| Compound | Symmetry | Case | Functional | Atomic volume [Å^3/atom] | experimental value |
|---|---|---|---|---|---|
| La<sub>3</sub>RuZn<sub>2</sub> | P4/mmm | ε<sub>biax</sub> = -2.4% in the (001) plane | PBEsol | 23.7 | - |
| Pt<sub>2</sub>Si | Fm-3m | - | PBEsol | 15.2 | Pt2Si (I4/mmm): volume = 15.49 Å³/atom (diffraction) |